According to BLYP, V6BC3 in Amm2 (remark: doubtful: it includes the strain energy of another functional's geometry) has a formation energy per atom of -0.44 eV/atom.
According to RPBE, hexagonal V₂WMoS₈ in #187 (ε_biax = +0.75% in the (0001) plane) has an electronic DOS in a window of about ±0.4 eV centered on the Fermi energy of 0.260 states/eV per atom, an electron spin polarization in an energy window around EF of -24.02 % and a maximum local spin moment of 0.739 Bohr magnetons.
According to GGA-PBEsol, monoclinic ordered HgSe₀.₂Te₀.₈ in #8 has an atomic volume of 33.4 Å³ per atom.
At the PET-MAD-S 1.6 (machine-learned potential) level, rhombohedral Mo₃N₂ in #166 (remark: without LO-TO splitting) shows a highest-frequency Γ mode without LO–TO splitting of 608 cm^-1.
At the r²SCAN level, tetragonal IrPd₂NiGe₂ in #115 shows an atomic volume of 14.6 Å³ per atom.
At the GGA-PBE level, hexagonal ordered Ta₀.₂₅Nb₀.₇₅N in #187 (-1.6% strain applied along the [112̄0] axis) shows a c-axis lattice parameter of 11.20 angstrom, a volumetric mass density of 10.06 g/cc, an avg. NN distance rNN of 2.202 angstrom, a shortest Nb nearest-neighbour distance of 2.201 angstrom, a maximum distance from Nb to its first-shell neighbors of 2.228 angstrom and a strain averaged over the two transverse directions of 0.394 %.
At the r²SCAN level, rhombohedral graphite (carbon) in #166 (ε_biax = -1% in the (0001) plane) shows a theoretical band gap of 0.00 eV. Experiment gives unstrained C (diamond, Fd-3m) a band gap of 5.3 eV (0 K).
At the GW (G0W0 from PBE) level, antifluorite beryllium carbide shows a theoretical band gap of 1.97 eV.
According to GGA-PBEsol, monoclinic Pb₂ZrGeN₄ in #8 has an atomic volume of 16.2 Å³ per atom.
At the GGA-PBE level, tetragonal Hf₂SiN₄ in #122 ((001) in-plane biaxial strain of +2.4%, no out-of-plane cell relaxation) shows a theoretical direct gap Eg,dir of 1.817 eV.
According to PET-MAD-S 1.6 (machine-learned potential), rhombohedral TiPd₄AuZn₂ in #166 (remark: without LO-TO splitting) has a highest-frequency Γ mode without LO–TO splitting of 221 cm^-1.
At the GGA-PBEsol level, hexagonal IrPdGe in #194 shows a volumetric mass density of 14.34 g/cc, an avg. NN distance rNN of 2.553 angstrom, a unit cell dimension a of 4.230 angstrom, a c-axis lattice parameter of 5.549 angstrom and an average distance from the Pd site to its 3 nearest neighbors of 2.442 angstrom.
At the PBE+U level, O3-type sodium chromite shows a theoretical band gap of 2.92 eV.
According to GGA-PBEsol, trigonal CaMg₂PBi in #156 has an atomic volume of 25.1 Å³ per atom.
According to GGA-PBEsol, O3-lithium chromium oxide (remark: not the ground state) has a volumetric mass density of 4.348 g/cc, an avg. NN distance rNN of 2.023 angstrom, a unit cell dimension a of 2.913 angstrom, a c-axis lattice parameter of 14.18 angstrom and an average distance from the Li site to its 6 nearest neighbors of 2.127 angstrom. When it is measured, a = 2.9, c = 14.43 Å (O3).
According to AM05, hexagonal ScGaO₃ in #194 (-1% strain applied along the [0001] axis) has a theoretical direct gap Eg,dir of 3.063 eV.
At the revPBE level, alpha-MnS in Fm-3m (-2.4% biaxial strain in the (001) plane) (remark: not the ground state) shows a magnetic moment per atom of 2.21 μB/atom.
At the mBJ level, rhombohedral nickel orthotellurate (Ni₃TeO₆) in #146 (ferromagnetically ordered) shows a magnetic moment per atom of 0.60 μB/atom.
According to r²SCAN, monoclinic ordered Sc₀.₇₅In₀.₂₅N in #11 (-0.75% strain applied along the [100] axis) has a unit cell dimension a of 5.515 angstrom, a unit cell dimension b of 3.232 angstrom, a c-axis lattice parameter of 10.68 angstrom, a volumetric mass density of 5.413 g/cc, an avg. NN distance rNN of 2.241 angstrom and a shortest In nearest-neighbour distance of 2.303 angstrom.
According to HSE, hexagonal ordered GaTe₀.₅Se₀.₅ in #187 (ε_biax = -1.2% in the (0001) plane) has a theoretical direct gap Eg,dir of 1.110 eV. Experimentally, GaTe0.5Se0.5 (alloy, monoclinic, C2/m) has a band gap of 1.8 eV (nanostructure, photoluminescence).
According to GFN1-xTB (tight binding), β-silicon nitride in #176 (ε_biax = +0.75% in the (0001) plane) has a hole effective mass (harmonic mean over directions) of 1.744 m₀, an energy difference ΔE with respect to the unstrained lattice of 1.634 meV/atom and a half-trace of the in-plane stress tensor (compression negative) of 3.050 GPa.
At the GGA-PBE level, orthorhombic ordered Ta₀.₅Nb₀.₅P in #44 (+1% strain applied along the [100] axis) shows an energy difference ΔE with respect to the unstrained lattice of 1.047 meV/atom and a tension-positive uniaxial stress of 2.224 GPa.
At the HSE06@PBE level, a sheet of GeSb2Te4 (remark: doubtful) shows an ionisation energy of 4.75 eV.
According to PBE+SOC, rock-salt hafnium carbide (-1% strain applied along the [001] axis) has an electronic DOS in a window of about ±0.2 eV centered on the Fermi energy of 0.132 states/eV per atom.